Calculated properties

* MnHgRb2F6 (Fm-3m, no. 225): r2SCAN+U volume 16.8 Å³/atom
* Bi2PrO4Cl (P4/mmm, no. 123): r2SCAN+rVV10 volume 17.4 Å³/atom; vs experimental value: volume 17.28 Å³/atom (diffraction)
* Mn2TeO6 (R3, no. 146): r2SCAN+U volume 12.1 Å³/atom
* Cs3FeO4 (Pba2): r2SCAN+U volume 43.1 Å³/atom
* PdSeO3 (C2/m, no. 12): HSE06+D3 volume 14.6 Å³/atom; vs experimental value: PdSeO3 (P21/m): volume 15.14 Å³/atom (193 K, diffraction)
* Fe2Ta3Si3C (P6_3/mcm, no. 193), spin-restricted: DFT-PBE volume 12.9 Å³/atom
* HfGe (Fm-3m): r2SCAN+rVV10 volume 19.7 Å³/atom
* EuSn(BO3)2 (R-3): DFT-r2SCAN volume 11.9 Å³/atom
* NiV2H6 (Immm, no. 71): DFT-r2SCAN volume 6.3 Å³/atom
* Na2TeO3 (P63): DFT-r2SCAN volume 14.7 Å³/atom; vs experimental value: Na2TeO3 (P21/c): volume 14.67 Å³/atom (diffraction)
* Sn2AuCs2 (I-4, no. 82): DFT-r2SCAN volume 44.6 Å³/atom
* OsWTa2 (Fm-3m, no. 225): DFT-PBE volume 16.6 Å³/atom
* CoK3F6 (I4/m, no. 87), spin-restricted: r2SCAN+U volume 15.5 Å³/atom
* FeRbO2 (I-42d, no. 122): DFT-PBE volume 17.2 Å³/atom; vs experimental value: FeRbO2 (Pbca): volume 16.86 Å³/atom (298 K, diffraction)
* GaRhTh (P-62m, no. 189): DFT-r2SCAN volume 20.3 Å³/atom
* B2 IrHf (Pm-3m, no. 221), spin-restricted: DFT-r2SCAN volume 17.4 Å³/atom
* Li4S2O4 (Ima2, no. 46): DFT-r2SCAN volume 13.3 Å³/atom
* CsTaCl6 (R-3): DFT-PBE volume 33.9 Å³/atom
* CuPdYCa (P4/nmm, no. 129): DFT-r2SCAN volume 21.7 Å³/atom
* Pb2SrBa2O7 (Cmc2_1, no. 36): DFT-r2SCAN volume 16.6 Å³/atom
* InGaAl2Sb4 (I-4): DFT-r2SCAN volume 30.6 Å³/atom
* ThFeF6 (P-1, no. 2): r2SCAN+U volume 16.2 Å³/atom
* NO3I (P-1, no. 2): r2SCAN+rVV10 volume 17.8 Å³/atom
* Pd5Li4O12 (C2/c, no. 15): DFT-r2SCAN volume 10.8 Å³/atom
* K4I3Br (Pm-3m): DFT-PBE volume 44.4 Å³/atom
* Ti3MgLi2O8 (R-3m, no. 166): DFT-r2SCAN volume 10.5 Å³/atom
* TaMnGe (P-62m): DFT-r2SCAN volume 14.9 Å³/atom
* CrVP (P4/nmm, no. 129): DFT-PBE volume 12.3 Å³/atom
* CoO2H (Pmn2_1, no. 31): DFT-r2SCAN volume 6.8 Å³/atom; vs experimental value: CoO2H (P63/mmc): volume 7.77 Å³/atom (diffraction)
* CoTaB2 (Pnma, no. 62): DFT-r2SCAN volume 9.4 Å³/atom
* LaHf4Zn8 (P6/mmm): DFT-r2SCAN volume 17.9 Å³/atom
* Nb2CsCl5 (I4mm, no. 107): r2SCAN+rVV10 volume 30.2 Å³/atom